Computed values

According to PET-MAD-S 1.6 (machine-learned potential), cubic Te (space group Pm3̄m, no. 221) (-1% biaxial strain in the (001) plane) has a mean atomic volume of 32.0 Å³ per atom. Experiment gives unstrained Te (P3221) a volume of 33.77 Å³/atom (diffraction).

According to SevenNet-l3i5 (machine-learned potential), Cu3Au-type Zn₃Mn (remark: not the ground state) has a shear modulus (VRH average) of 24.90 GPa, a polycrystalline Young's modulus (Hill) of 69.01 GPa, an elastic constant C11 of 115.1 GPa, an elastic constant C12 of 93.42 GPa, an elastic constant C44 of 43.03 GPa and a Voigt-Reuss-Hill Poisson ratio ν_VRH of 0.386.

According to rSCAN, tetragonal Ni₂PtFe₂ (space group I4mm, no. 107) has a DOS within ~0.2 eV of EF of 0.639 states/eV per atom, an electron spin polarization in an energy window around EF of -51.30 % and a largest local spin magnetic moment μ_spin of 3.005 μB.

At the rev-vdW-DF2 level, a sheet of ordered GeS₀.₂₅Se₀.₂₅Te₀.₅ (+1.6% biaxial strain in its plane) shows an IP of 4.79 eV.

At the DFT (LDA) level, cubic ordered Sn₀.₁₂₅Si₀.₈₇₅ (space group P4̄3m, no. 215) shows a bulk modulus B of 87 GPa.

At the DFT-r2SCAN level, rhombohedral Cu₃Co₃FeO₈ (space group R3̄m, no. 166) shows a largest local spin magnetic moment μ_spin of 4.100 μB.

At the DFT-PBE level, a sheet of ordered NbSe₁.₅Te₀.₅ (+1% biaxial strain in its plane) (remark: doubtful) shows a work function φ of 5.43 eV.

At the MACE-MPA-0+D3(BJ) (machine-learned potential) level, cubic InNa₃F₆ (space group Fm3̄m, no. 225) (at 5 GPa) shows a mean atomic volume of 14.1 Å³ per atom.

According to DFT-PBEsol, trigonal ordered Mg₀.₂₅Zn₀.₇₅O (space group P3m1, no. 156) (-3% uniaxial strain along [0001]) has a theoretical minimum direct band gap of 1.160 eV. When Mg0.25Zn0.75O (alloy, P63mc) is measured, the band gap is 3.83 eV (film, optical absorption).

At the DFT-PBE level, orthorhombic Cu₅AgSb₂ (space group Amm2, no. 38) (-2% biaxial strain in the (001) plane) shows a unit-cell parameter a of 4.123 Å, a lattice parameter b of 5.604 Å, a unit cell dimension c of 11.19 Å, a ρ_calc of 8.600 g/cm³, an average nearest-neighbor distance of 2.596 Å and a minimum distance from Sb to its nearest neighbors of 2.697 Å.

At the DFT-PBEsol level, trigonal Zr₃CN₂ (space group P3̄m1, no. 164) (-1% biaxial strain in the (0001) plane) shows a lattice strain Δd/d0 of the (0001) planes of 0.729 %.

At the r²SCAN+D3(BJ) level, W2SSe3 (space group C2/m) (remark: doubtful) shows a CBM effective mass of 0.51 m₀.

According to DFT-r2SCAN, rhombohedral In₂ZnCoLi₄ (space group R3m, no. 160) (-0.8% biaxial strain in the (10-10) plane) has a theoretical VBM–CBM gap of 0.00 eV.

According to PBE+D3(BJ), trigonal ReMoSSe₃ (space group P3m1, no. 156) (at 2 GPa) has a DOS within ~0.2 eV of EF of 0.529 states/eV per atom.

At the DFT-PBE level, NiO (space group P63/mmc) shows a magnetic moment of 0.00 μB/atom.

At the r²SCAN+rVV10 level, hexagonal Pt₂Si (space group P6₃/mmc, no. 194) (at 12 GPa) shows a mean atomic volume of 14.0 Å³ per atom. In experiments on Pt2Si (I4/mmm) at ambient pressure, the volume is 15.49 Å³/atom (diffraction).

At the GFN1-xTB (tight binding) level, hexagonal ordered W₀.₂₅Mo₀.₇₅S₁.₅Se₀.₅ (space group P6̄m2, no. 187) (+2.25% uniaxial strain along [11-20]) shows a theoretical VBM–CBM gap of 0.41 eV.

At the PET-OMat-S (machine-learned potential) level, VHfTa2Ge2 (space group Amm2) (at 6 GPa) shows a mean atomic volume of 16.6 Å³ per atom.

According to DFT (LDA), β-PbF₂ has a low-frequency dielectric constant of 22.6. When it is measured, the static permittivity is 29.3 (cubic, temperature doubtful, printed as about 20 K).

According to PBE+U, orthorhombic Gd₄N₂Se₃ (space group Pnnm, no. 58) has a unit-cell parameter a of 7.006 Å, a lattice parameter b of 15.23 Å and a unit cell dimension c of 3.944 Å.

At the DFT-PBEsol level, monoclinic Sn₂Ag₂Ni₃Co (space group Pm, no. 6) shows a DOS within ~0.2 eV of EF of 0.829 states/eV per atom, an electron spin polarization in an energy window around EF of -37.81 % and a largest local spin magnetic moment μ_spin of 1.271 μB.

At the DFT-r2SCAN level, Pt2CuAl (space group P4/mmm) shows a theoretical VBM–CBM gap of 0.00 eV.

At the DFT-PBE level, orthorhombic Ba₂Ge (space group Pnma, no. 62) (-1% uniaxial strain along [100]) shows a mean atomic volume of 39.7 Å³ per atom. In the lab, unstrained Ba2Ge (Pnma) shows a volume of 38.42 Å³/atom (diffraction).

According to DFT-PBEsol, Bh CoPt (space group P-6m2) has a mean atomic volume of 13.1 Å³ per atom. Experimentally, CoPt (P4/mmm) has a volume of 13.34 Å³/atom (diffraction).